When Ca$_{4}$H$_{6}$BrCl (C2/m) (uniaxial strain ε = -1.5% along [010]) is calculated with SevenNet-0 (machine-learned potential), the energy relative to the unstrained cell is 0.580 meV/atom and the uniaxial stress, positive in tension is -0.875 GPa. When SrCuSF (P4/nmm) is calculated with SevenNet-0 (machine-learned potential), the volume is 17 Å³/atom. As measured, it has a volume of 16.94 Å³/atom (diffraction). When SrGeP2O8 (C2/m) is calculated with r²SCAN, the volume is 12 Å³/atom. Measurements on SrGeP2O8 (C2/c) find a volume of 12.17 Å³/atom (293 K, diffraction). We ran LDA on Pd$_{2}$Pt$_{4}$Ge$_{3}$ (Amm2) (uniaxial strain ε = -1% along [010]) and found that its theoretical band gap is 0.0 eV.